DFT results

* Zn4SeS2Te in I-4, +2% biaxial strain in the (100) plane: PBEsol volume 22.3 Å³ per atom
* ordered ZnSe$_{0.75}$Te$_{0.25}$ in R3m: r2SCAN volume 24.2 Å³ per atom
* CsNaHgS$_{2}$ (cesium sodium mercury sulfide) in I$\bar{4}$m2: PBEsol volume 27.0 Å³ per atom
* Pb$_{2}$CdSnS$_{4}$ (lead cadmium tin sulfide) in Pmm2: PET-MAD-S 1.6 (machine-learned potential) volume 24.6 Å³ per atom
* YHfZr$_{2}$ intermetallic in P4/mmm: PBEsol+SOC volume 23.5 Å³ per atom
* NbNi2Si2 in I4/mmm: PBEsol volume 12.7 Å³ per atom
* Au$_{2}$S (gold sulfide) in Pn$\bar{3}$m: HSE06 volume 24.9 Å³ per atom; vs experimental value: volume 21.09 Å³/atom (diffraction)
* Na$_{2}$Pd$_{3}$O$_{4}$ (sodium palladium oxide) in Immm: HSE06 volume 12.2 Å³ per atom
* YSc$_{5}$Se$_{3}$S$_{3}$ in Cm: HSE06 volume 19.4 Å³ per atom
* Ge$_{2}$AlTaO$_{6}$ in Pmm2: r2SCAN volume 11.8 Å³ per atom
* La3CuSnSe7 in P63, -3% uniaxial strain along [11-20]: PBEsol volume 25.1 Å³ per atom
* CuAg$_{3}$O$_{2}$ (copper silver oxide) in C2/m: PBEsol volume 14.3 Å³ per atom
* Sn$_{3}$CuO$_{4}$ (tin copper oxide) in Amm2: vdW-DF3-opt2 volume 17.6 Å³ per atom
* Mg$_{2}$Cd$_{2}$ZnTe$_{5}$ (magnesium cadmium zinc telluride) in I$\bar{4}$m2: r2SCAN volume 33.3 Å³ per atom
* NbCu2 in P6/mmm: HISS+SOC volume 13.6 Å³ per atom
* HfZrCSb in P-6m2: r2SCAN+D3(BJ)-ATM+SOC volume 17.5 Å³ per atom